First-principles data

A (11-20)-oriented surface of Ti4BiN2S (P-6m2) (6.4 Å film) was studied in r²SCAN+SOC (remark: doubtful: it includes the strain energy of another functional's geometry), where its γ_surf equals 1.4 J m⁻².
A (10-10)-oriented surface of Ta4W5 (P-3m1) (11.7 Å film) was studied in PET-OMAD-S (machine-learned potential), where its γ_surf equals 3.4 J m⁻².
Within r²SCAN+SOC, a (110)-oriented surface of ZrAu2Al (Fm-3m) (7.0 Å film) is found to have a γ_surf of 1.4 J m⁻².
Within hybrid DFT (HSE06), Sr2IrGe (R3m) is found to have a ΔE_f of -0.5 eV/atom.
Within DFT (r2SCAN), a substitutional Zr impurity at the Al site in 3C-AlN (1 in 27) (remark: doubtful) is found to have a net spin magnetisation per cell of 0.333 μB and a highest spin magnetic moment among all atomic sites of 0.028 μB.
A substitutional Hf impurity at the Zr site in ScZrRuFe (F-43m) (1 in 8) was studied in hybrid DFT (HSE06) (remark: doubtful), where its DOS within ~0.4 eV of E_F equals 0.418 states/eV per atom.
Within N12, BaMnP2S8 (P-3) (remark: doubtful: it includes the strain energy of another functional's geometry) is found to have a ΔE_f of -0.5 eV/atom.
Within optB88-vdW, a neutral S vacancy in Cd3ZnSSe3 (Pm) (32-atom cell, from the pure elements) (remark: doubtful: it includes the strain energy of another functional's geometry) is found to have an E_form of 2.7 eV.
A neutral vacant Y site in a sheet of YI3 (32-atom cell) was studied in DFT (r2SCAN) (remark: doubtful), where its electron affinity χ equals 6.1 eV.
A neutral vacant Ge site (site 2 of 4) in Sn3Ge2Si2 (P1) (28-atom cell, from the pure elements) was studied in DFT (LDA) (remark: doubtful: it includes the strain energy of another functional's geometry), where its E_form equals 1.8 eV.
Ir2Si (Pnma) was studied in r²SCAN+rVV10, where its DOS within ~0.4 eV of E_F equals 0.442 states/eV per atom.
Within DFT (r2SCAN), the (100) surface of CrPd8 (I4/mmm) (16.4 Å film) (remark: not the ground state) is found to have an E_vac − E_F of 4.7 eV.
Within hybrid DFT (HSE06), a (100)-oriented surface of Y8ZnAl2 (C2/m) (8.8 Å film) (remark: doubtful: it includes the strain energy of another functional's geometry) is found to have a γ_surf of 1.2 J m⁻².
Within DFT-PBEsol, the (111) surface of Ir3Rh (Pm-3m) (13.2 Å film) (remark: doubtful) is found to have a DOS within ~0.2 eV of E_F of 1.126 states/eV per atom.
Within DFT-PBEsol, a neutral La vacancy in LaZrGe (I4/mmm) (30-atom cell, from the pure elements) is found to have an E_form of 2.9 eV.
Within SevenNet-0 (machine-learned potential), NaLiZnSe2 (C2/m) is found to have a minimum optical phonon frequency ω_min at the Γ point (imaginary modes negative) of 50.49 cm^-1.
A (11-20)-oriented surface of TaTi2SiC4 (P3m1) (6.5 Å film) was studied in hybrid DFT (HSE06), where its E_vac − E_F equals 3.6 eV.
The (110) surface of Y2NiZn (P4/mmm) (7.2 Å film) was studied in DFT (r2SCAN), where its DOS within ~0.2 eV of E_F equals 0.765 states/eV per atom.
CaPdAuAg (I-4m2) was studied in PET-OMat-S (machine-learned potential), where its elastic tensor component C44 equals 44.64 GPa, its ν (Hill average) equals 0.314, its longitudinal acoustic velocity (polycrystalline average) equals 3.610 km/s, its S-wave velocity of the polycrystalline material equals 1.879 km/s and its elastic-constant Debye temperature T_D equals 233.7 K.
Within hybrid DFT (HSE06), SrCu2Si2 (I4/mmm) (remark: doubtful: it includes the strain energy of another functional's geometry) is found to have a ΔE_f of -0.3 eV/atom.
Within DFT-PBEsol, a (001)-oriented surface of β-LiAlH4 (5.2 Å film) is found to have an E_vac − E_VBM of 6.3 eV.
Within rVV10, corundum-type Ga2O3 (remark: doubtful: it includes the strain energy of another functional's geometry) is found to have a ΔE_f of -1.9 eV/atom. Measurements on Ga2O3 (C2/m) find a formation enthalpy of -1083.5 kJ/mol (298 K).
A substitutional Ir impurity at the Nb site in KNbO3 (Amm2) (1 in 6) was studied in hybrid DFT (HSE06) (remark: doubtful: it includes the strain energy of another functional's geometry), where its substitution energy E_sub equals 8.4 eV.
Within hybrid DFT (HSE06), a neutral Co vacancy (site 2 of 6) in Nb3MoCo8 (Cm) (36-atom cell, from the pure elements) (remark: doubtful: it includes the strain energy of another functional's geometry) is found to have an E_form of 0.8 eV.
Nb substituting for Ti in TiWSi (Pnma) (1 in 8) was studied in DFT (r2SCAN), where its lattice parameter along the a axis equals 6.712 angstrom, its b-axis lattice constant equals 3.375 angstrom, its lattice parameter c equals 8.059 angstrom, its avg. dopant–NN distance (15 neighbors) equals 3.000 angstrom and its per-atom volume change ΔV/V_0 equals 0.334 %.
A neutral S-on-Te antisite in ordered Sn0.5Ge0.5S0.5Te0.5 (Pm) (32-atom cell) was studied in DFT-PBEsol, where its average outward displacement of the defect's nearest neighbors equals -0.122 angstrom and its displacement d_max of the most displaced host atom equals 0.185 angstrom.
Within DFT (r2SCAN), a (10-10)-oriented surface of La3Pd2NiSn3 (P-62m) (13.1 Å film) is found to have a computed energy band gap of 0.0 eV.
Within hybrid DFT (HSE06), a substitutional Sr impurity at the Y site in M-YTaO4 (1 in 4) is found to have a computed max. energy gap near E_F of 5.166 eV, a computed highest occupied to lowest unoccupied eigenvalue gap of 0.208 eV, a net spin magnetisation per cell of 1 μB and a highest spin magnetic moment among all atomic sites of 0.349 μB. In the lab, undoped YTaO4 (C2/c) shows a band gap of 5.0 eV (transmittance).
The (010) surface of RbKSe5 (Cm) (12.6 Å film) was studied in hybrid DFT (HSE06), where its γ_surf equals 0.2 J m⁻².
A substitutional Pb impurity at the Bi site (site 2 of 3) in Bi3SbSe3Te3 (Cm) (1 in 9) was studied in optPBE-vdW, where its substitution energy E_sub equals 0.1 eV.
Ba3Sc2HfO9 (P-3m1) was studied in GAM, where its DOS within ~0.4 eV of E_F equals 0.850 states/eV per atom.
Within r²SCAN+rVV10, a substitutional Cu impurity at the Ni site in ZrNi2Si2 (I4/mmm) (1 in 10) is found to have a substitution energy E_sub of 0.7 eV.